With TASK, we obtain for Ru replacing Zn in kesterite Cu2GeS4Zn (1 in 4) a total spin moment ms of the cell of 2 μ_B and a max. atomic spin moment ms of 1.459 μ_B.
Calculations on the (100) surface of Cd4MnS4Se [I-4] (4.6 Å film) with DFT (PBEsol) yield a max. atomic spin moment ms of 3.990 μ_B.
Calculations on La substituting for Sr in SrGa2Te4 [Cccm] (25% La) with DFT-LDA yield a computed largest Eg near the Fermi energy of 0.247 eV and a computed energy gap between occupied and unoccupied states of 0.000 eV. In experiments on undoped SrGa2Te4 (I4/mcm), the band gap is 0.93 eV (powder, 295 K, diffuse reflectance).
Calculations on AuSn3Ta12 [Fm-3] with r2SCAN meta-GGA yield a D(E) averaged from about 0.4 eV below to about 0.4 eV above EF of 0.990 states/eV per atom and an energy of mixing ΔE_mix (reference states: Ta3Sn and Ta3Au, both in space group Pm-3n) of 19.80 meV/atom.
With DFT (PBEsol), we obtain for a (1 1 0)-oriented Al2CrMn surface [P4mm] (8.2 Å film) a γ_surf of 2.0 J/m2.
With HSE06 hybrid DFT, we obtain for a (1 0 0)-oriented Ag3La4Sn surface [I4/mmm] (10.8 Å film) a computed band gap Eg of 0.0 eV.
With sX-LDA, we obtain for In replacing Y in fergusonite NbO4Y [C2/c] (1 in 4) a computed largest Eg near the Fermi energy of 4.547 eV and a computed energy gap between occupied and unoccupied states of 4.547 eV. As measured, undoped NbO4Y (C2/c) has an optical gap of 4.4 eV (luminescence excitation spectrum).
With rev-vdW-DF2, we obtain for a (1 0 0)-oriented BeCd2SeTe2 surface [I-4m2] (4.2 Å film) an ionisation energy of 5.3 eV.
Calculations on Nb replacing Zr in Sc3Zr [P-6m2] (1 in 9) with r²SCAN+SOC yield a D(E) averaged from about 0.4 eV below to about 0.4 eV above EF of 1.513 states/eV per atom.
With HSE06 hybrid DFT, we obtain for Cs3KAg2Sb2 [Pm] a computed largest Eg near the Fermi energy of 1.636 eV and a computed energy gap between occupied and unoccupied states of 1.636 eV.
Calculations on Ba2YCu4O8 [Cmmm] with rev-vdW-DF2 yield a D(E) averaged from about 0.4 eV below to about 0.4 eV above EF of 0.249 states/eV per atom.
Calculations on a (11-20)-oriented Ag2Al4CuIr surface [P3m1] (8.4 Å film) with HSE06 hybrid DFT (remark: doubtful: the cells may differ in a second way, such as a distortion that only some of them made, so their differences needn't come from the stated change) yield a WF of 4.5 eV.
With v2-sregTM, we obtain for Zr2RuGe2 [P4/mbm] a D(E) averaged from about 0.4 eV below to about 0.4 eV above EF of 0.434 states/eV per atom.
Calculations on Al2S3 [I41md] with B3PW91 yield a computed largest Eg near the Fermi energy of 4.706 eV and a computed energy gap between occupied and unoccupied states of 4.706 eV. Experiment gives Al2S3 (P61) a band gap of 4.1 eV.
With mBJ, we obtain for Ag2CaS4Si [I222] a strong-absorption onset (α = 10 μm⁻¹) of 3.337 eV, a power reflection coefficient at 589 nm of 17.40 %, a refractive index at 589 nm of 2.431, an extinction coefficient at 589 nm of 0.006, a refractive index at 193 nm of 2.179 and an extinction coefficient at 193 nm of 1.278.
Calculations on a neutral C monovacancy (next to 1 Ge and 3 Si) in C3Ge6Si5 [Cm] (28-atom cell) with GFN1-xTB (tight binding) yield a D(E) averaged from about 0.4 eV below to about 0.4 eV above EF of 0.199 states/eV per atom.
Calculations on a neutral Hg monovacancy in BaHg2 [Imma] (24-atom cell, Ba-rich) with BLYP (remark: doubtful: it includes the strain energy of another functional's geometry) yield a defect formation enthalpy ΔHf of 0.2 eV.
Calculations on Ga2Mn2Sn [P-3m1] with PET-OMat-S (machine-learned potential) yield a second-order elastic constant C44 of 33.45 GPa, an isotropic Poisson ratio (VRH) of 0.293, a longitudinal wave speed cL in a polycrystal of 4.436 km s⁻¹, an isotropic aggregate VS of 2.401 km s⁻¹ and an elastic Debye temperature θD of 310.4 K.
With M06-SX, we obtain for Cu3InSe4Ti [P-43m] (remark: doubtful) a hole effective mass (harmonic mean over directions) of 3.749 m₀.
With r²SCAN+D3(BJ)-ATM, we obtain for a (0 0 1)-oriented AgTiZr surface [P4/nmm] (9.3 Å film) a computed band gap Eg of 0.0 eV.
Calculations on Zn replacing Ga (site 1 of 4) in AgGa10La2 [C2/m] (1 in 40) with r2SCAN meta-GGA yield a ΔE_sub of -0.1 eV.
Calculations on a (11-20)-oriented BaGa2Pd2Y surface [P-3m1] (6.8 Å film) with HSE06 hybrid DFT yield a WF of 3.1 eV.
With DFT-LDA, we obtain for a (0 1 0)-oriented CoCu5Ti6 surface [Cmm2] (6.5 Å film) (remark: doubtful: it includes the strain energy of another functional's geometry) a γ_surf of 2.0 J/m2.
With HSE06 hybrid DFT, we obtain for InNi2Np2 [P4/mbm] (remark: not the ground state) a D(E) averaged from about 0.4 eV below to about 0.4 eV above EF of 0.600 states/eV per atom, a spin polarization near the Fermi level of 22.19 % and a max. atomic spin moment ms of 3.547 μ_B.